compound	space group	functional	remark	result	lab value
tetragonal W2B	I4/mcm, no. 140	r²SCAN	-	formation enthalpy -0.27 eV per atom	formation enthalpy = -66.9 kJ/mol (tetragonal, 298 K)
tetragonal BiCuOS	P4/nmm, no. 129	r²SCAN	-	average volume per atom 16.1 Å3/atom	-
EuGe2-type CaSi2(01-11) surface	-	r²SCAN	-	work function φ 3.96 eV	-
wolframite-type ScNbO4	P2/c	HSE	-	calculated smallest direct band-gap energy Eg,dir 5.17 eV	band gap = 4.8 eV (monoclinic wolframite-type, powder, UV-vis diffuse reflectance)
matlockite-type SrClF	P4/nmm	diffusion Monte Carlo on cohesion (with LDA's fixed nodes, against r2SCAN)	-	diffusion Monte Carlo correction to the cohesive energy -0.02 eV per atom	-
orthorhombic ThMoC2(112) surface	Pnma, no. 62	r²SCAN	-	specific surface energy 1.87 J m-2	-
tetragonal AgMg2GaTe4	I-4, no. 82	HSE	-	calculated bandgap 1.97 eV	-
orthorhombic Pr2IrB10	Pbam, no. 55	HSE	4f levels left out	calculated bandgap 0.00 eV	-